Simulation summary

Crystal & Symmetry & Case & Functional & Remark & Result & lab value \\
\hline
Cu$_2$NiRh & R$\bar{3}$m, no. 166 & (11$\bar{2}$0) face, 6.4 Å thick film & r2SCAN & - & density of states within about 0.2 eV of the Fermi energy 0.879 states/eV per atom; spin polarization around the Fermi energy -38.11 %; maximum local spin moment 0.787 Bohr magnetons & - \\
Ir$_2$Hf$_2$La & I4/mmm, no. 139 & (1 0 0) face, 6.7 Å thick film & r2SCAN+SOC & - & surface energy per unit area 1.79 J/m² & - \\
TaHfSi & P4/nmm, no. 129 & - & WC & - & density of states within about 0.2 eV of the Fermi energy 0.409 states/eV per atom & - \\
V4Al5 & I4/mmm & Nb substituting for V, 1 in 12 & PBEsol & - & substitution energy E$_{sub}$ -0.12 eV & - \\
Cu$_7$Ag$_3$ & Pmmm, no. 47 & - & PET-OMAD-S (machine-learned potential) & - & volume 12.9 A^3/atom & - \\
Al$_3$ZnSc$_3$Ge$_2$ & P$\bar{6}$2m, no. 189 & (10$\bar{1}$0) face, 11.7 Å thick film & LDA & - & density of states within about 0.2 eV of the Fermi energy 0.396 states/eV per atom & - \\
CuLuAs$_2$ & P4/nmm, no. 129 & (1 0 0) face, 5.7 Å thick film & HSE06 & - & density of states within about 0.2 eV of the Fermi energy 0.290 states/eV per atom & - \\
Zn$_4$Mg$_3$O$_7$ & Imm2, no. 44 & In atom occupying a Mg lattice site (site 2 of 2), site fraction 1/6 & PBEsol+D3 & doubtful: it includes the strain energy of another functional's geometry & substitution energy E$_{sub}$ 3.16 eV & - \\
MgHgCd$_2$Te$_4$ & P1, no. 1 & - & PET-OMat-S+D3(BJ) (machine-learned potential) & - & volume 34.4 A^3/atom & - \\
Sn$_7$Ir$_3$ & Im$\bar{3}$m, no. 229 & Fe atom occupying an Ir lattice site, site fraction 1/12 & r2SCAN+rVV10 & - & density of states within about 0.4 eV of the Fermi energy 0.220 states/eV per atom & - \\
Rh$_3$MnZr$_4$ & P4/mmm, no. 123 & (1 1 0) face, 11.4 Å thick film & PBEsol & - & density of states within about 0.2 eV of the Fermi energy 0.845 states/eV per atom; spin polarization around the Fermi energy -21.23 %; maximum local spin moment 2.348 Bohr magnetons & - \\
Pt$_3$Co$_6$NbTi$_2$ & Pm, no. 6 & Fe atom occupying a Pt lattice site (next to 8 Co, 2 Nb and 2 Ti), site fraction 1/6 & MACE-MPA-0 (machine-learned potential) & - & substitution energy E$_{sub}$ 1.15 eV & - \\
FeCoNi3 & I4mm & (100) surface, 6.1 Å film & HSE06 & doubtful: the cells may be in different spin or electronic states, so their differences needn't come from the stated change & density of states within about 0.2 eV of the Fermi energy 0.269 states/eV per atom; spin polarization around the Fermi energy -23.44 % & - \\
Co$_2$LaAs$_2$ & I4/mmm, no. 139 & - & WC & - & magnetization M 0.34 μB/atom & saturation moment per atom 0.2 μB (single crystal, 2 K, magnetization against field) \\
Al$_2$In$_3$Ti$_3$ & P$\bar{6}$2m, no. 189 & (10$\bar{1}$0) face, 19.2 Å thick film & PBEsol & - & vacuum work function 3.93 eV & - \\
Na2Pd3O4 & Immm & neutral O vacancy, 36-atom cell, from the pure elements & LDA & doubtful: it includes the strain energy of another functional's geometry & E$_{form}$ 3.59 eV & - \\
chalcopyrite ZnSiP2 & I-42d & Ru substituting for Zn, 10% Ru & PBEsol+SOC & - & net spin magnetization integrated over the cell 1.994 Bohr magnetons; maximum local spin moment 0.785 Bohr magnetons; maximum absolute site-resolved orbital moment m$_{orb}$ 0.018 Bohr magnetons & - \\
InZr$_4$C$_2$S & P$\bar{6}$m2, no. 187 & neutral S-on-C antisite, simulation box of 32 atoms & PBEsol & - & density of states within about 0.4 eV of the Fermi energy 0.279 states/eV per atom & - \\
Tl$_2$Li$_3$Br$_5$ & C2/m, no. 12 & (0 1 0) face, 4.2 Å thick film & HISS & - & computed direct gap E$_g$,dir 5.263 eV & - \\
Rh$_6$Nb$_7$ & R$\bar{3}$m, no. 166 & - & r2SCAN+SOC & doubtful: it includes the strain energy of another functional's geometry & formation energy -0.42 eV per atom & - \\
Ni$_2$NpGe$_2$ & I4/mmm, no. 139 & (1 0 0) face, 8.0 Å thick film & PBEsol & not the ground state & vacuum work function 4.09 eV & - \\
ZnGeO$_3$ ilmenite & - & (10$\bar{1}$1) face, 8.2 Å thick film & GW (G0W0@r2SCAN) & - & computed E$_g$ 4.53 eV & - \\
Au$_8$Pd & I4/mmm, no. 139 & - & PET-MAD-S 1.6 (machine-learned potential) & - & bulk modulus K 121 GPa & - \\
Tl$_3$Cs$_2$Cl$_5$ & C2/m, no. 12 & (1 0 0) face, 13.3 Å thick film & HSE06 & - & surface energy per unit area 0.19 J/m² & - \\
AlRhIrMg & F$\bar{4}$3m, no. 216 & - & HISS & - & density of states within about 0.4 eV of the Fermi energy 0.218 states/eV per atom & - \\
HfBa$_2$O$_4$ & I4/mmm, no. 139 & (0 0 1) face, 13.3 Å thick film & r2SCAN+D3(BJ) & - & ionisation energy 3.83 eV & - \\
PtRh$_2$ & Pnma, no. 62 & (1 0 0) face, 5.4 Å thick film & HSE06 & doubtful: it includes the strain energy of another functional's geometry & surface energy per unit area 2.57 J/m² & - \\
Cs2K2HgAs2 & R-3m & neutral Hg-on-As antisite, 28-atom cell & HSE06 & - & computed largest gap near E$_F$ 0.382 eV; net spin magnetization integrated over the cell 1 Bohr magnetons; maximum local spin moment 0.064 Bohr magnetons & - \\
ReOF$_2$ & - & neutral Re vacancy in a sheet, simulation box of 32 atoms & PBEsol & doubtful & vacuum work function 7.00 eV & - \\
Ag2V2TiS6 & C2/m & (010) surface, 9.9 Å film & r2SCAN & - & computed E$_g$ 0.00 eV & - \\
anatase TiO$_2$ & I4$_1$/amd, no. 141 & P atom occupying an O lattice site, site fraction 1/20 & HSE06 & - & computed largest gap near E$_F$ 1.870 eV; computed HOMO-LUMO gap 1.870 eV; net spin magnetization integrated over the cell 1 Bohr magnetons; maximum local spin moment 0.459 Bohr magnetons & undoped TiO2 (anatase, I41/amd): band gap 3.2 eV (bulk) \\
pyrite-type GeN$_2$ & - & Te atom occupying a Ge lattice site, site fraction 1/8 & GLLB-SC & - & computed largest gap near E$_F$ 1.473 eV; computed HOMO-LUMO gap 1.473 eV & - \\